Calculations on Zr2TiCo6Ge3 [Immm, No. 71] with PET-OMat-S (machine-learned potential) yield a formation energy of -0.45 eV/atom.

With DFT-PBEsol, we obtain for InLa2Zn3Al4 [P-4m2, No. 115] a lowest optical phonon at the zone centre (negative if imaginary) of 71.99 cm⁻¹, a resistivity from phonons at 300 K (in the basal plane) of 15.13 μΩ cm, a resistivity from phonons at 300 K (along c) of 35.60 μΩ cm, an electron-phonon coupling constant λ of 0.230 and an electrons' mean free path at 300 K of 14.59 nm.

With RPA@r2SCAN, we obtain for rock salt SiC [Fm-3m, No. 225] an energy relative to the P63mc structure of 818.1 meV/atom.

With DFT-r2SCAN, we obtain for CuTiP2 [P4/nmm, No. 129] a volume of 13.6 Å³/atom.

Calculations on BaMgAsCl [P4/nmm, No. 129] with DFT-PBEsol yield a volume of 26.6 Å³/atom.

Calculations on Cd5SeTe4 [Imm2, No. 44] with DFT-r2SCAN yield a theoretical band gap of 1.01 eV. When Cd5SeTe4 (alloy, F-43m) is measured, the band gap is 1.43 eV (photoluminescence).

Calculations on ZrAuZn4 [P6/mmm, No. 191] with vdW-DF-C09 yield a density of states within about 0.2 eV of the Fermi level of 0.391 states/eV per atom.

With r2SCAN0, we obtain for Cu2InGaS4 [I-4, No. 82] (same cell size and shape as Cu2InGaSe4) a theoretical band gap of 3.22 eV.